| formula | space group | case | theory | remark | calculated energy band gap [eV] | measured |
|---|---|---|---|---|---|---|
| ZnAg2La | R-3m, no. 166 | - | HSEsol+SOC | - | 0.00 | - |
| IrSbTe | P2_13, no. 198 | - | N12-SX | - | 1.20 | - |
| Sn4AgSe5 | I4/m, no. 87 | (110) surface plane, slab thickness = 6.5 Å | DFT-HSE06 | - | 0.00 | - |
| AlWTaTi | P4mm, no. 99 | (110) surface plane, slab thickness = 11.5 Å | DFT-r2SCAN | - | 0.00 | - |
| PtS2 | P6_3mc, no. 186 | atomically thin sheet, 2 ML | HSE06+D3(BJ) | - | 1.94 | PtS2 (1T layered, P-3m1): band gap = 1.03 eV (few layers, film, 3.8 nm, 77 K, STS) |
| RuLa5Te4 | - | slab model of the (001) surface, ~10 Å thick, indexed on the ordered crystal's axes | DFT-r2SCAN | - | 0.00 | - |
| InAgLaSr | F-43m, no. 216 | (110) surface plane, slab thickness = 8.2 Å | r2SCAN+SOC | - | 0.00 | - |
| NbAgO3 | Pm-3m, no. 221 | - | MS1 | - | 1.68 | NbAgO3 (Pbcm): optical gap = 2.8 eV (roughly, at an unstated temperature, by optical absorption, on a polycrystal) |
| IrPd8 | I4/mmm | (001) surface, 7.7 Å film | DFT-PBEsol | - | 0.00 | - |
| ordered Cd0.75Zn0.25S0.25Te0.75 | Amm2, no. 38 | - | BEEF-vdW | doubtful: the gap is so narrow that the bands may be crossed or inverted | 0.04 | - |
| ZnCoMn2 | P4mm, no. 99 | - | HISS | - | 0.00 | - |
| YLa4Se5 | I4/m, no. 87 | (001) surface plane, slab thickness = 9.0 Å | DFT-HSE06 | - | 0.00 | - |
| ScAlNa2Te4 | P2/m, no. 10 | - | vdW-DF2 | - | 0.00 | - |
| Cu2PdY3 | P4/mmm, no. 123 | - | HISS | - | 0.00 | - |
| CuNiNb6 | I4/mmm, no. 139 | (100) surface plane, slab thickness = 9.3 Å | WC | - | 0.00 | - |
| Mn3SiGe | R-3m, no. 166 | - | DFT (LDA) | - | 0.00 | - |